DFT results

Within revTPSS, anatase-type zirconium oxide is found to have a calculated band gap Eg of 4.02 eV. As measured, ZrO2 (phase not stated) has a band gap of 5.8 eV (indirect). Li8HfO6 [R-3, No. 148] (under biaxial strain of +2.4% in the (11-20) plane) was studied in PBE, where its calculated band gap Eg equals 5.33 eV. rhombohedral tungsten disulphide (under biaxial strain of -1.5% in the (0001) plane) was studied in HSE06@PBE, where its calculated band gap Eg equals 1.39 eV. In the lab, unstrained WS2 (3R, R3m) shows an optical gap of 2.07 eV. Within PBE0, anatase titania [I41/amd, No. 141] (under biaxial strain of -1.2% in the (001) plane) is found to have a calculated band gap Eg of 4.47 eV. In the lab, unstrained TiO2 (anatase, I41/amd) shows a band gap of 3.23 eV. SiSn [P63mc] (-1% uniaxial strain along [1-100]) was studied in GW (G₀W₀@PBE), where its calculated band gap Eg equals 0.59 eV. Sb2S3 [R-3m] was studied in r2SCAN, where its calculated band gap Eg equals 0.36 eV. In the lab, Sb2S3 (Pnma) shows a band gap of 1.68 eV. Within HSE06, SnGeSi4 [P3m1, No. 156] (ε_[1-100] = +0.75%, uniaxial) (remark: doubtful: the step to a band edge, which was taken from another method's bands, may not hold here) is found to have a calculated band gap Eg of 0.74 eV. lanthanum scandate (LaScO3) [P3m1, No. 156] (at 4.5 gigapascals) was studied in r2SCAN, where its calculated band gap Eg equals 4.05 eV. When LaScO3 (Pnma) at ambient pressure is measured, the band gap is 6.0 eV (onset of optical conductivity). Bi2FeAlO6 [R3, No. 146] (under biaxial strain of +1.5% in the (0001) plane) was studied in SCAN, where its calculated band gap Eg equals 1.64 eV. Within rev-vdW-DF2, ZnPbO2 [P4mm, No. 99] (ε_[110] = -0.8%, uniaxial) is found to have a calculated band gap Eg of 1.53 eV. Within HSE03, Hf3SnO8 [Pmm2, No. 25] is found to have a calculated band gap Eg of 4.16 eV. Zr2Fe3Ge [P63/mmc, No. 194] (under biaxial strain of -3.6% in the (0001) plane) was studied in r2SCAN, where its calculated band gap Eg equals 0.00 eV.